Calculated properties

When ThTlCuSe3 (thorium thallium copper selenide) (space group Cmcm) is calculated with DFT-r2SCAN, the lattice constant a is 4.197 Å, the lattice constant b is 14.53 Å, the lattice constant c is 10.94 Å, the density is 7.335 g/cm³ and the mean distance to the nearest neighbour is 2.694 Å. Measurements on it find a = 4.168, b = 14.223, c = 10.848 Å (100 K, diffraction, on the paper's own axes).
We ran DFT-r2SCAN on V10MnCuSi4 (vanadium manganese copper silicide) (space group I-42m) and found that its lattice constant a is 6.554 Å, its lattice constant c is 9.323 Å, its density is 6.138 g/cm³, its mean distance to the nearest neighbour is 2.363 Å, its shortest distance from V to its first shell of neighbours is 2.215 Å and its longest distance from V to its first shell of neighbours is 2.898 Å.
We ran DFT-r2SCAN on intermetallic VPt7 (space group Fm-3m) (at 2 GPa) and found that its lattice constant a is 7.838 Å, its density is 19.54 g/cm³, its mean distance to the nearest neighbour is 2.771 Å, its shortest distance from V to its first shell of neighbours is 2.771 Å, its longest distance from V to its first shell of neighbours is 2.771 Å and its change in volume is -0.769 %.
We ran DFT-r2SCAN on Cu8Ge (copper germanide) (space group I4/mmm) (at 5 GPa) and found that its lattice constant a is 7.538 Å, its lattice constant c is 3.647 Å, its density is 9.310 g/cm³, its mean distance to the nearest neighbour is 2.496 Å, its shortest distance from Ge to its first shell of neighbours is 2.528 Å and its longest distance from Ge to its first shell of neighbours is 2.557 Å.
We ran DFT-PBEsol on intermetallic Ru2IrCo3Ni2 (space group Pmmm) (biaxially strained by +1.5% in the (001) plane) and found that its lattice constant a is 3.629 Å, its lattice constant b is 3.658 Å, its lattice constant c is 7.104 Å, its density is 12.12 g/cm³, its mean distance to the nearest neighbour is 2.519 Å and its shortest distance from Ni to its first shell of neighbours is 2.495 Å.
When intermetallic NbW2Pt2Al4 (space group C222) (at 4 GPa) is calculated with DFT-r2SCAN, the lattice constant a is 4.734 Å, the lattice constant b is 8.433 Å, the lattice constant c is 6.867 Å, the density is 11.61 g/cm³ and the mean distance to the nearest neighbour is 2.622 Å.
We ran DFT-r2SCAN on TiFePt2 (space group I4/mmm) and found that its lattice constant a is 3.888 Å, its lattice constant c is 7.645 Å, its density is 14.19 g/cm³ and its mean distance to the nearest neighbour is 2.726 Å.
When PbGe14Si (space group P3m1) (at 1 GPa) is calculated with DFT-r2SCAN, the lattice constant a is 4.022 Å, the lattice constant c is 26.62 Å, the density is 5.575 g/cm³, the mean distance to the nearest neighbour is 2.452 Å, the shortest distance from Pb to its first shell of neighbours is 2.611 Å and the longest distance from Pb to its first shell of neighbours is 2.716 Å.
We ran DFT-r2SCAN on Ir2Ni4In2C (iridium nickel indium carbide) (space group P4/mmm) and found that its lattice constant a is 3.958 Å, its lattice constant c is 7.412 Å, its density is 12.31 g/cm³ and its mean distance to the nearest neighbour is 2.270 Å.
We ran r2SCAN+D3(BJ) on Ta2ZrS2Se4 (space group P3m1) and found that its lattice constant a is 3.484 Å, its lattice constant c is 19.57 Å, its density is 6.723 g/cm³ and its mean distance to the nearest neighbour is 2.588 Å.
We ran rVV10 on rubidium hexafluorotantalate(V) (RbTaF6) (space group Cmme) (at 2.5 GPa) and found that its lattice constant a is 7.339 Å, its lattice constant b is 9.963 Å, its lattice constant c is 6.605 Å, its density is 5.231 g/cm³ and its mean distance to the nearest neighbour is 2.113 Å.
When CsLi3Ta4O12 (space group Im-3) is calculated with DFT-r2SCAN, the lattice constant a is 7.739 Å, the density is 7.662 g/cm³ and the mean distance to the nearest neighbour is 2.076 Å.